## C14H6Br2O2 (P-1), at 4 GPa
GW (G0W0@PBEsol) results
computed band gap: 2.4 eV

## C40 CrSi2 (P6222), -0.75% biaxial strain in the (0001) plane
HSE06 hybrid DFT results
computed direct band gap: 1.684 eV
energy difference ΔE with respect to the unstrained lattice: 2.158 meV per atom
⟨σ∥⟩ (tension positive): -3.852 GPa
measured: unstrained CrSi2 (P6222): smallest direct gap = 0.67 eV (optical absorption)

## C₈H₈BrNSe₂ (P2₁)
rVV10 results
volume: 13 A^3/atom

## MgGe₂Sn₂O₅ (Cm)
GGA-PBEsol results
remark: doubtful: the cell's symmetry or starting geometry may have kept it from a lower structure
electron band mass: 0.47 mₑ

## AlRuNi2C (P4/mmm)
GGA-PBEsol results
ΔHf: -0.2 eV per atom

## LuB₂C₂ (P4/mbm), +4.5% shear strain between [110] and [001]
TPSS results
density of states N(E) averaged over approximately EF ± 0.2 eV: 0.159 states/eV per atom

## C10H8Cl2AgI2N2 (P-1), -2.4% biaxial strain in the (001) plane
v2-sregTM results
density of states N(E) averaged over approximately EF ± 0.4 eV: 0.109 states/eV per atom

## SrInAlS₄ (P4/nbm)
r2SCAN+D3(BJ)-ATM results
ΔHf: -1.6 eV per atom

## IrNi₅ (P-62m), +1.5% biaxial strain in the (0001) plane, other dimensions held
HSE06 hybrid DFT results
density of states N(E) averaged over approximately EF ± 0.2 eV: 0.340 states/eV per atom
DOS spin polarization near EF: -38.19 %
maximum spin magnetic moment on a single atom: 1.008 Bohr magnetons

## MnSiAl₂ (I4/mmm)
HSE06 hybrid DFT results
remark: doubtful
lowest zone-center optical phonon frequency (negative if imaginary): 167.5 cm^-1

## Pt₂Ni₂AgRu₃ (I4mm)
HISS results
volume: 13 A^3/atom

## Ta₅Al (C2/m), at 3 GPa
r2SCAN+SOC results
computed band gap: 0.0 eV

## C₉H₃I₂NO₂S (C2/c)
DFT-LDA results
computed band gap: 2.4 eV

## MnFe₃Al₂ (Cmmm), at 2 GPa
GGA-PBEsol results
unit cell dimension a: 3.994 Å
b lattice parameter: 11.92 Å
lattice parameter c: 2.790 Å
volumetric mass density: 6.910 g/cm^3
average nearest-neighbor distance: 2.400 Å
minimum first-shell distance around Mn: 2.372 Å

## ZrTeSe₄ (C2/m), +1.5% biaxial strain in the (100) plane
HSE06+D3 results
largest Te–ligand distance in the first coordination shell: 2.779 Å
out-of-plane strain normal to (100): -0.944 %

## Rb₂CdSiTe₄ (I-42m)
HSE06 hybrid DFT results
computed band gap: 2.1 eV

## Nb₄MoSi₃C₈ (P3m1), -1.6% biaxial strain in the (0001) plane
r2SCAN meta-GGA results
unit cell dimension a: 3.170 Å
lattice parameter c: 22.64 Å
volumetric mass density: 5.458 g/cm^3
average nearest-neighbor distance: 1.969 Å
minimum first-shell distance around Si: 1.908 Å
largest Si–ligand distance in the first coordination shell: 1.939 Å

## Nb₄Mo₂C₃ (P3m1)
DFT-LDA results
computed band gap: 0.0 eV

## ordered Co₂FeSn₀.₂₅Si₀.₇₅ (Pm-3m)
r2SCAN meta-GGA results
ΔHf: -0.3 eV per atom

## Cd2HgTe3 (I4/mmm)
r2SCAN meta-GGA results
unit cell dimension a: 4.284 Å
lattice parameter c: 18.50 Å
volumetric mass density: 7.906 g/cm^3
average nearest-neighbor distance: 3.016 Å

## Ca₃SiO (Imma), -1% uniaxial strain along [100]
GGA-PBEsol results
volume: 20 A^3/atom
measured: unstrained Ca3SiO (Pnma): volume = 20.98 Å³/atom (diffraction)

## RhPtNiGa (F-43m), +0.75% biaxial strain in the (110) plane
r2SCAN meta-GGA results
volume: 13 A^3/atom

## SrZrTeO₆ (P312)
DD-r2SCANH results
computed direct band gap: 6.059 eV
median optical transition energy E_med: 12.55 eV

## MgCdIn4Se8 (R3m)
GGA-PBEsol results
volume: 26 A^3/atom

## RbLaS2 (R-3m), on the lattice of RbLaSe2
WC results
electron band mass: 0.79 mₑ

## ordered Zr₀.₅Ti₀.₅PdSi (R3m)
r2SCAN+rVV10 results
volume: 18 A^3/atom

## ordered Hf₁.₅Zr₀.₅OTe (P3m1), on the lattice of Hf3ZrC2Te2
DFT-LDA results
density of states N(E) averaged over approximately EF ± 0.2 eV: 0.577 states/eV per atom

## ordered ZnS₀.₂₅Se₀.₂₅Te₀.₅ (C2/m)
r2SCAN meta-GGA results
computed band gap: 0.0 eV

## FePd₅ (Cmmm)
PBEsol+DMFT results
highest long-lived on-site d-electron moment in the paramagnetic (PM) phase: 3.043 Bohr magnetons
maximum equal-time d-shell moment: 3.144 Bohr magnetons

## Mo₄AuGeC₂ (P-6m2)
r2SCAN+SOC results
ΔHf: 0.0 eV per atom

## NiCu₂Al₄ (Cmmm)
HSE06 hybrid DFT results
density of states N(E) averaged over approximately EF ± 0.2 eV: 0.158 states/eV per atom
ν (Hill average): 0.223
speed of sound (longitudinal, polycrystalline): 6.863 km s⁻¹
S-wave velocity of the polycrystalline material: 4.098 km s⁻¹
elastic Debye temperature θD: 562.4 K

## SnHg₃S₄ (P-43m), +2% biaxial strain in the (001) plane
r2SCAN+SOC results
volume: 28 A^3/atom